First-principles data

When a freestanding sheet of HfSeTe (space group C2/m, monoclinic) (2 layers) is calculated with HSE06+D3(BJ) (remark: doubtful: this k-mesh is coarse for a metal), the E_vac − E_CBM is 4.8 eV.
We ran HSE06+D3(BJ) on a freestanding sheet of Sb6S4Se2Te3 (space group Cm, monoclinic) (2 layers) (remark: doubtful) and found that its ionization energy is 4.9 eV.
We ran DFT (PBEsol) on a Cl substitutional on O (site 3 of 4) in Cu3Nb2O8 (space group P-1, triclinic) (12.5% Cl) (remark: not the ground state) and found that its DOS within ~0.4 eV of E_F is 0.364 states/eV per atom, its spin polarization P close to the Fermi level is -55.16 %, its net μ_spin per cell is 2 Bohr magnetons and its highest spin magnetic moment among all atomic sites is 0.503 Bohr magnetons.
When Zr substituting for Hf in Hf2NbMo3 (space group R-3m) (1 in 8) is calculated with r2SCAN meta-GGA, the DOS within ~0.4 eV of E_F is 0.682 states/eV per atom.
When SrLaIr (space group P3m1, trigonal) is calculated with GAM, the DOS within ~0.4 eV of E_F is 0.580 states/eV per atom.
We ran DFT (PBEsol) on CoNi2Sb (space group P4/mmm, tetragonal) and found that its K_0 is 204 GPa.
We ran MS-PBEl on a vanadium substitutional on Mo in Ti2MoPd (space group P4/mmm, tetragonal) (1 in 8) and found that its substitutional energy is 0.4 eV.
When a neutral Ta-on-Si antisite defect in TaNb2SiC4 (space group P3m1, trigonal) (32-atom cell) is calculated with r2SCAN meta-GGA, the DOS within ~0.4 eV of E_F is 0.372 states/eV per atom.
When a neutral Al-site vacancy (site 2 of 4) in AgAl7 (space group R-3m, rhombohedral) (32-atom cell) is calculated with DFT-LDA, the DOS within ~0.4 eV of E_F is 0.378 states/eV per atom.
When a Ti substitutional on Y in Mg3Y3Rh2Zn (space group P31m, trigonal) (1 in 9) is calculated with DFT (PBEsol), the DOS within ~0.4 eV of E_F is 0.689 states/eV per atom.
We ran DFT (PBEsol) on PdPt2AgO6 (space group Cmmm, orthorhombic) and found that its V/N is 12 A^3/atom.
When the (11-20) BaCaAu2As2 surface (space group P-3m1, trigonal) (8.9 Å film) is calculated with HSEsol+SOC, the computed band gap is 0.3 eV.
When the (10-11) surface of Pd3Sn4 (space group R-3m) (3.7 Å film) is calculated with DFT (PBEsol), the DOS within ~0.2 eV of E_F is 0.550 states/eV per atom.
We ran PET-OMat-S (machine-learned potential) on SrAuBi (space group F-43m, cubic) and found that its V/N is 31 A^3/atom. In the lab, SrAuBi (P63/mmc) shows a volume of 28.80 Å³/atom (diffraction).
When the (101) surface of Mn3B2 (space group P4/mbm) (3.8 Å film) is calculated with PBEsol+DMFT, the largest persistent d-electron local moment in the paramagnet is 3.296 Bohr magnetons and the maximum equal-time d-shell moment is 3.516 Bohr magnetons.
When the (11-20) surface of InAlNSb (space group P3m1) (7.8 Å film) is calculated with HSE06 hybrid DFT (remark: doubtful: this k-mesh is coarse for a metal), the ionization energy is 5.0 eV.